First-principles data

Compound & Space group & System & Functional & Result & expt. \\
\hline
CaZnO2 (calcium zinc oxide) & P3m1 & - & LDA & volume per atom 13.9 Å³ per atom & - \\
Hf3SiO8 & Immm & -0.75% (100) biaxial strain & PET-OMat-S (machine-learned potential) & strain-induced change in total energy 1.518 meV per atom; mean biaxial stress (tension positive) -2.887 GPa & - \\
Mg6AlSn intermetallic & P-6m2 & - & r²SCAN & mean density of states in a window of roughly ±0.2 eV centred on EF 0.335 states/eV per atom & - \\
HfZr5N6 (hafnium zirconium nitride) & C2/m & +1% (100) biaxial strain & GGA-PBEsol & lattice constant a 16.87 angstrom; b-axis length 3.194 angstrom; cell length c 5.615 angstrom; crystallographic density Dx 8.365 g cm⁻³; ⟨dNN⟩ 2.263 angstrom; minimum first-shell distance around Zr 2.271 angstrom & - \\
Al2PSb & R3m & at 0.5 GPa & PBE+D3 & lowest q = 0 optical phonon frequency ν_opt (minus sign if imaginary) 71.13 cm⁻¹ & - \\
GaAl2BSb4 & P3m1 & - & PET-MAD-S 1.6 (machine-learned potential) & shear modulus (VRH average) 33.87 GPa; modulus of elasticity (Hill average) 84.84 GPa; elastic stiffness constant C11 100.5 GPa; elastic stiffness constant C12 35.17 GPa; elastic stiffness constant C13 26.95 GPa; elastic stiffness constant C33 137.9 GPa & - \\
2H-aluminium nitride & - & - & r²SCAN & electron band mass 0.31 m₀ & - \\
Ba2Zr2Pd3O8 & I4/mmm & - & GGA-PBEsol & volume per atom 14.9 Å³ per atom & - \\
LiNd2AgBi4 intermetallic & P-4m2 & - & GGA-PBE & heat of formation -0.62 eV atom⁻¹ & - \\
T2-phase sodium metaniobate & - & - & LDA & volume per atom 11.5 Å³ per atom & NaNbO3 (Pbcm): volume 11.88 Å³/atom (diffraction) \\
MgZn2O3 & P3m1 & P3m1 order with 33% unlike pairs & PBE0 & calculated Eg^dir 3.609 eV & MgZn2O3 (alloy, P63mc): band gap 3.99 eV (film, optical transmission) \\
La2Ni2ZnB2 (lanthanum nickel zinc boride) & C2/c & - & GGA-PBE & heat of formation -0.20 eV atom⁻¹ & - \\